With PBE, we obtain for NbPdSi (space group Pnma) a volume per atom of 15.3 Å³ per atom.
Calculations on TlRu2VO8 (space group C2) with r2SCAN yield a volume per atom of 14.2 Å³ per atom.
With r2SCAN, we obtain for VW4Re4 (space group I4/mmm) a volume per atom of 15.1 Å³ per atom.
Calculations on rhombohedral Mn3(BO3)2 (space group R32, no. 155) with r2SCAN+U yield a volume per atom of 10.4 Å³ per atom. Experimentally, Mn3(BO3)2 (Pnnm) has a volume of 10.35 Å³/atom (diffraction).
With r2SCAN+rVV10, we obtain for γ-GeSe a volume per atom of 23.7 Å³ per atom. Measurements on GeSe (Pnma) find a volume of 22.57 Å³/atom (diffraction).
Calculations on Lu2B4O8(C2O4) (space group P-1) with r2SCAN yield a volume per atom of 11.4 Å³ per atom.
With r2SCAN, we obtain for tetragonal Pt5Si2 (space group I4/mmm, no. 139) a volume per atom of 15.8 Å³ per atom.
With r2SCAN, we obtain for tetragonal Cu2PO4 (space group I-42m, no. 121) a volume per atom of 11.7 Å³ per atom.
With r2SCAN, we obtain for TaMo3Be8 (space group P3m1) a volume per atom of 10.6 Å³ per atom.
With r2SCAN, we obtain for monoclinic NaGeTaO5 (space group C2/c, no. 15) a volume per atom of 12.8 Å³ per atom. In the lab, it shows a volume of 12.75 Å³/atom (diffraction).
Calculations on tetragonal CaCrF4 (space group I41md, no. 109) with PBE yield a volume per atom of 15.3 Å³ per atom.
Calculations on monoclinic MnSbF8 (space group Cc, no. 9) with r2SCAN+U+rVV10 yield a volume per atom of 16.7 Å³ per atom.
With r2SCAN, we obtain for hexagonal LiPrPtSn (space group P63mc, no. 186) a volume per atom of 21.7 Å³ per atom.
Calculations on triclinic Ga4SeS5 (space group P1, no. 1) with r2SCAN+rVV10 yield a volume per atom of 21.8 Å³ per atom.
With r2SCAN, we obtain for tetragonal LuPt5P (space group P4/mmm, no. 123) a volume per atom of 16.0 Å³ per atom.
Calculations on cubic Cs2CuF6 (space group Fm-3m, no. 225) with PBE yield a volume per atom of 21.2 Å³ per atom. In the lab, it shows a volume of 19.41 Å³/atom (diffraction).
Calculations on K2CuCrF6 (space group Fm-3m) with r2SCAN+rVV10 yield a volume per atom of 13.3 Å³ per atom.
With r2SCAN, we obtain for PaRu3B2 (space group P6/mmm) a volume per atom of 13.0 Å³ per atom.
With r2SCAN+rVV10, we obtain for Ca6Rh (space group P-31m) a volume per atom of 37.2 Å³ per atom.
Calculations on monoclinic Mg2P3I (space group C2/c, no. 15) with r2SCANh yield a volume per atom of 23.6 Å³ per atom.
With r2SCAN+D4, we obtain for triclinic OH2SeCl2 (space group P-1, no. 2) a volume per atom of 17.9 Å³ per atom.
With r2SCAN, we obtain for tetragonal MoGeSi (space group P4/nmm, no. 129) a volume per atom of 14.2 Å³ per atom.
With r2SCAN, we obtain for monoclinic SrCa2WO6 (space group Pc, no. 7) a volume per atom of 13.4 Å³ per atom.
Calculations on orthorhombic Sc3RuC4 (space group Immm, no. 71) with r2SCAN yield a volume per atom of 11.5 Å³ per atom. In the lab, it shows a volume of 11.51 Å³/atom (293 K, diffraction).